{"formula": "NbTaHf2Ge2", "sg": "Immm", "xc": "DFT-PBEsol", "DOS within ~0.2 eV of EF [states/eV per atom]": 0.473, "Voigt–Reuss–Hill shear modulus [GPa]": 67.47, "isotropic Young's modulus in the Voigt–Reuss–Hill (VRH) scheme [GPa]": 177.9, "Poisson's ratio (Voigt–Reuss–Hill average)": 0.319, "isotropic aggregate VP [km/s]": 4.588, "polycrystalline shear wave velocity [km/s]": 2.368}
{"formula": "manganese carbonate", "sg": "P2/c", "xc": "DFT-HSE06", "remark": "not the ground state", "mean atomic volume [Å3/atom]": 10.8, "observed": "MnCO3 (R-3c): volume = 10.32 Å³/atom (diffraction)"}
{"formula": "lutetium dodecaboride", "sg": "Fm-3m", "xc": "r2SCAN+rVV10", "mean atomic volume [Å3/atom]": 7.9}
{"formula": "Zn8S5SeTe2", "sg": "P3m1", "case": "neutral Zn-site vacancy (site 3 of 8), 48-atom simulation cell", "xc": "HISS", "remark": "doubtful: the moment doesn't fit the electron count, so bands are partly filled on this k-mesh", "theoretical largest energy gap near the Fermi level [eV]": 1.464, "theoretical occupied-unoccupied gap [eV]": 0.000, "total spin magnetic moment of the cell [μB]": 1, "max. atomic spin moment ms [μB]": 0.114}
{"formula": "CdAg2GeS4", "sg": "Pmn2_1", "case": "P at the S position (site 1 of 3), 1 out of 16", "xc": "r2SCAN+D3(BJ)", "total spin magnetic moment of the cell [μB]": 1, "max. atomic spin moment ms [μB]": 0.305}
{"formula": "NiPt5Ge4 (010) surface", "sg": "Amm2", "case": "3.5 Å thick", "xc": "DFT-r2SCAN", "conduction band minimum below the vacuum level [eV]": 4.93}
{"formula": "HfTa2C2", "sg": "Immm", "case": "(010) surface, 8.6 Å film", "xc": "DFT-HSE06", "DOS within ~0.2 eV of EF [states/eV per atom]": 0.296}
{"formula": "K5AuCl4", "sg": "C2/m", "xc": "DFT-r2SCAN", "theoretical Eg (direct) [eV]": 3.757}
{"formula": "Sr3Bi2O", "sg": "Cmcm", "xc": "DFT-PBEsol", "incompressibility [GPa]": 37}
{"formula": "Al2Cu4Ni (11-20) surface", "sg": "R3m", "case": "6.6 Å thick", "xc": "DFT-PBEsol", "work function Φ [eV]": 4.44}
{"formula": "AgInSn", "sg": "F-43m", "case": "(110) surface, 7.0 Å film", "xc": "DFT-PBEsol", "work function Φ [eV]": 4.26}
{"formula": "Cu2SiSe3", "sg": "Imm2", "xc": "vdW-DF3-opt1", "remark": "doubtful: it includes the strain energy of another functional's geometry", "formation energy from the elements [eV atom⁻¹]": -0.25}
{"formula": "Ir2USi2", "sg": "I4/mmm", "case": "Hf at the U position, 1 out of 6", "xc": "PBEsol+SOC", "DOS within ~0.4 eV of EF [states/eV per atom]": 1.078, "total spin magnetic moment of the cell [μB]": 1.825, "max. atomic spin moment ms [μB]": 1.310, "maximum on-site orbital magnetic moment (absolute value) [μB]": 1.775}
{"formula": "Hg4SSe2Te", "sg": "I-42m", "case": "neutral H interstitial, 32-atom cell, from the pure elements", "xc": "rev-vdW-DF2", "formation energy E_f [eV]": 0.54}
{"formula": "HfCoSi", "sg": "Pnma", "case": "Au substituting for Co, 1 in 8", "xc": "vdW-DF-cx", "remark": "doubtful: it includes the strain energy of another functional's geometry", "energy of substitution [eV]": 1.03}
{"formula": "Cd7ZnS8", "sg": "Imm2", "xc": "DFT-HSE06", "theoretical largest energy gap near the Fermi level [eV]": 1.216, "theoretical occupied-unoccupied gap [eV]": 1.216}